Calculations on BeLiAs (P63mc) with DFT-r2SCAN yield a volume of 13 Å³ per atom. As measured, BeLiAs (P4/nmm) has a volume of 14.57 Å³/atom (diffraction).

Calculations on the point defect Bi_Te (site 1 of 2) in Zn5CdS4Te2 (P3m1) (1-in-8 replacement) with r2SCAN+rVV10 yield a substitution energy of 1.8 eV.

With DFT (LDA), we obtain for the point defect Ga_Zn in SnIn2ZnAs4 (I-42m) (1-in-4 replacement) (remark: doubtful: it includes the strain energy of another functional's geometry) a substitution energy of 0.1 eV.

Calculations on Ca2Sc2Sb2P (I4/mmm) with DFT-r2SCAN yield a lattice constant a of 4.878 Å, a lattice constant c of 16.07 Å, a density of 3.860 g/cm³, a mean distance to the nearest neighbour of 2.746 Å and a shortest distance between two atoms of 2.439 Å.

Calculations on the (110) surface of In2GaAs3 (C2221) (5.7 Å film) with r2SCAN-L yield an electron affinity of 3.8 eV.

Calculations on the point defect Va_Mo⁰ (site 2 of 4) in Mo3Nb2 (P4/mmm) (40-atom host supercell) with DFT-r2SCAN yield a density of states within about 0.4 eV of the Fermi level of 0.653 states/eV per atom.

Calculations on the point defect As_Si in AlLa2Si (Pmc21) (1-in-8 replacement) with MACE-MPA-0 (machine-learned potential) yield a substitution energy of -1.1 eV.

Calculations on Al3GaBP5 (Cm) with WC (remark: doubtful: it includes the strain energy of another functional's geometry) yield an energy of formation of -0.4 eV per atom.